We ran DFT-LDA on IrGe in Pnma, orthorhombic and found that its volume is 15.4 A^3/atom. In experiments on it, the volume is 15.37 Å³/atom (diffraction).

When neutral interstitial H in CaInAlF6 in P312, trigonal (27-atom supercell, elemental reference states) is calculated with HSE06 hybrid DFT, the energy of formation is 1.75 eV.

We ran HSEsol on the (010) surface of Sc5BiSe4 in Immm (8.3 Å film) (remark: doubtful: it includes the strain energy of another functional's geometry) and found that its specific surface energy is 0.47 J/m².

We ran HISS on SnHgSe2 in R3m, rhombohedral and found that its calculated band-gap energy is 0.81 eV.

We ran DFT-LDA on the (110) surface of Ti2CrCo in P4/mmm (8.4 Å film) and found that its electronic DOS in a window of about ±0.2 eV centered on the Fermi energy is 1.032 states/eV per atom, its near-EF spin polarization is -35.08 % and its maximum atom-resolved spin moment is 2.788 μ_B.

When a neutral Nb interstitial in HfNbInC in P-3m1, trigonal (32 atoms/cell) is calculated with BEEF-vdW, the electronic DOS in a window of about ±0.4 eV centered on the Fermi energy is 0.436 states/eV per atom.

When Hf3Nb3B4 in Amm2, orthorhombic is calculated with HISS, the calculated band-gap energy is 0.00 eV.

When a neutral As vacancy defect in AlB2PAs2 in Imm2, orthorhombic (30 atoms/cell) is calculated with WC, the total spin moment per cell is 1 μ_B and the maximum atom-resolved spin moment is 0.060 μ_B.

We ran DFT (PBEsol) on Fe5Co in P-3m1, trigonal and found that its E_form is -0.01 eV atom⁻¹.

We ran PBEsol+DMFT on CrRh6Sn in P4/mmm, tetragonal and found that its largest persistent d-electron local moment in the paramagnet is 1.168 μ_B and its max. d-shell μ_inst is 2.423 μ_B.

We ran DFT (PBEsol) on Sc3WHf3N8 in R-3m and found that its volume is 11.6 A^3/atom.

When a Cu atom occupying a Fe lattice site in FeCo5 in P-62m, hexagonal (substituted fraction x = 1/6) is calculated with r2SCAN meta-GGA (remark: doubtful), the substitution energy E_sub is -0.07 eV.